First-principles data

W2C in P-31m / DFT-PBEsol / cell volume per atom 12.3 Å3/atom
Na2Si2O5 in P4/mmm, under biaxial strain of +0.5% in the (100) plane / HSEsol / calculated lowest direct bandgap 4.439 eV
ReWSe4 in P21/m / rev-vdW-DF2 / cell volume per atom 21.1 Å3/atom
Zn5MgO6 in Cm / MACE-MPA-0 (machine-learned potential) / frequency of the lowest Γ-point optical mode (negative values denote imaginary frequencies) 92.41 cm^-1
In2IrLi in Fm-3m / vdW-DF-cx / cell volume per atom 17.2 Å3/atom [experimental value: volume = 16.88 Å³/atom (diffraction)]
WS2, two-dimensional (2D) nanosheet / HSE06@PBE / calculated bandgap energy 2.32 eV
Sn4Li3Pt in P2/m, in the PtCu3Sn4 lattice / DFT (LDA) / DOS within ~0.2 eV of EF 0.351 states/eV per atom
rock-salt BaS in Fm-3m / DFT-PBE / density 4.239 g/cm3 / average distance from each atom to its closest neighbor 3.213 Å / unit-cell edge length a 6.426 Å / Ba-site bond length averaged over the 6 nearest neighbours 3.213 Å [experimental value: density = 4.25 g/cm³ (given as specific gravity), a = 6.39 Å (rock salt)]
KF in Fm-3m, +1% [111] uniaxial strain / DFT-PBEsol / frequency of the lowest Γ-point optical mode (negative values denote imaginary frequencies) 181.1 cm^-1 / orientationally averaged electronic relative permittivity εr,∞ 2.017 / mean long-wavelength refractive index 1.420 / Δn (ne − no) 0.000 [experimental value: unstrained KF (Fm-3m): electronic permittivity = 1.83, refractive index = 1.355 (extrapolated to infinite wavelength)]
Ru3PdGe2Si2 in Pm / DFT-r2SCAN / cell volume per atom 14.3 Å3/atom
InNi4Si in P-6m2 / DFT-PBE / formation enthalpy -0.17 eV per atom
zinc-blende InP, shear strain of +2.4% between the [110] and [001] directions / DFT-r2SCAN / energy difference ΔE with respect to the unstrained lattice 2.125 meV per atom / shearing stress (τ) 1.101 GPa
ZrSi5N8 in I-4 / PET-OMat-S (machine-learned potential) / frequency of the lowest Γ-point optical mode (negative values denote imaginary frequencies) 89.24 cm^-1
CdO in Fm-3m / DFT-r2SCAN / cell volume per atom 13.0 Å3/atom [experimental value: volume = 12.94 Å³/atom (diffraction)]
OsNbLi2O6 in R3, under biaxial strain of -2.4% in the (0001) plane / DFT (LDA) / unit-cell edge length a 4.945 Å / c 13.77 Å / density 6.716 g/cm3 / average distance from each atom to its closest neighbor 1.920 Å / d_min(Li–first shell) 1.948 Å / first-shell Li bond distance (max.) 1.948 Å
ordered Hf0.5Zr0.5S2 in P-3m1, -0.8% [1-100] uniaxial strain / GLLB-SC / calculated lowest direct bandgap 2.441 eV
Rh in Fm-3m / DFT-PBEsol / compression modulus 297 GPa [experimental value: bulk modulus = 270 GPa (fcc, 293 K, adiabatic)]
AlRu2Mo in Fm-3m / DFT (LDA) / density 9.917 g/cm3 / average distance from each atom to its closest neighbor 2.605 Å / unit-cell edge length a 6.016 Å / Ru-site bond length averaged over the 8 nearest neighbours 2.605 Å
PbSb2Te4 in I-4m2, at 3 GPa / DFT-PBEsol / unit-cell edge length a 6.040 Å / c 11.99 Å / density 7.295 g/cm3 / average distance from each atom to its closest neighbor 2.982 Å / Sb-site bond length averaged over the 6 nearest neighbours 3.012 Å
V2NbTaO10 in Pm / MACE-MPA-0 (machine-learned potential) / frequency of the lowest Γ-point optical mode (negative values denote imaginary frequencies) 53.84 cm^-1
AlIn5P4As2 in Cm / DFT-PBEsol / compression modulus 66 GPa
In3P2As in Imm2 / PET-MAD-S 1.6 (machine-learned potential) / cell volume per atom 26.6 Å3/atom
MgZn3O4 in Pmm2, at 5 GPa / HSE06@PBE / calculated lowest direct bandgap 3.104 eV [experimental value: Mg0.25Zn0.75O (alloy, wurtzite, P63mc): band gap = 3.8 eV (film, 300 K, optical absorption)]
ordered Ga0.75Al0.25N in P-43m, +1% [111] uniaxial strain, lateral dimensions fixed / rSCAN / energy difference ΔE with respect to the unstrained lattice 1.330 meV per atom / tension-positive uniaxial stress 4.281 GPa
InGaAlN3 in Imm2, +3.6% biaxial strain in the (001) plane / DFT-r2SCAN / cell volume per atom 12.7 Å3/atom
PbRh6Ge in P-6m2, (0001)-plane biaxial strain: +2.4%, cell clamped out of plane / DFT-PBE / DOS within ~0.2 eV of EF 0.912 states/eV per atom / energy difference ΔE with respect to the unstrained lattice 21.02 meV per atom / average of the two in-plane principal stresses (tension taken as positive) 8.582 GPa
HfZr3S8 in P-4m2 / DFT-PBE / calculated lowest direct bandgap 0.869 eV
Sn3Se2Te in P-3m1 / DFT-PBEsol (remark: doubtful) / single-crystal elastic constant C44 51.61 GPa / Poisson's ratio (Voigt–Reuss–Hill average) 0.251 / polycrystalline P-wave velocity 3.865 km s⁻¹ / speed of sound (shear waves, polycrystal) 2.229 km s⁻¹ / elastic Debye temperature θD 243.7 K
IrO2 in P42/mnm / PET-OMat-S (machine-learned potential) / cell volume per atom 11.0 Å3/atom [experimental value: volume = 10.68 Å³/atom (diffraction)]
Rh2W2C in R-3m / PET-OMAD-S (machine-learned potential) (remark: without LO-TO splitting) / highest phonon wavenumber at q = 0 (without LO–TO splitting) 742 cm^-1
ordered PtSe0.5Te1.5 in C2/m / DFT-PBEsol / density 10.18 g/cm3 / average distance from each atom to its closest neighbor 2.621 Å / unit-cell edge length a 10.16 Å / cell length b 7.951 Å / c 8.536 Å / lattice angle β of the conventional cell 126.2 deg
WTaSe2Te2 in P3m1, under biaxial strain of -0.75% in the (0001) plane / DFT-PBEsol (remark: doubtful) / DOS within ~0.4 eV of EF 0.474 states/eV per atom